1. wurtzite AlN (space group P63mc), -2% biaxial strain in the (0001) plane: LAK V/N 10.1 Å3/atom; vs experiment: unstrained AlN (P63mc): volume 10.43 Å³/atom (diffraction)
2. rock-salt CaO (space group Fm-3m), at 8 GPa: PET-OMAD-S (machine-learned potential) V/N 12.7 Å3/atom; vs experiment: CaO (Fm-3m) at ambient pressure: volume 13.95 Å³/atom (298 K, diffraction)
3. B1 PbSe: DFT (PBE) V/N 29.9 Å3/atom; vs experiment: volume 28.45 Å³/atom (120 K, diffraction)
4. TiSiC₂ (space group P3m1): MACE-MPA-0 (machine-learned potential) V/N 11.7 Å3/atom
5. ordered Ge₀.₂₅Si₀.₇₅ (space group P4̄m2), +3.6% isotropic strain within the (110) plane: DFT (PBEsol) V/N 21.5 Å3/atom
6. ordered ZnSe₀.₅Te₀.₅ (space group R3m): PET-OMAD-S (machine-learned potential) V/N 25.2 Å3/atom
7. TiBr₂ (space group Fm3̄m): DFT (PBEsol) V/N 23.1 Å3/atom
8. SnAl₂C₂ (space group P3̄m1): DFT (PBEsol) V/N 13.7 Å3/atom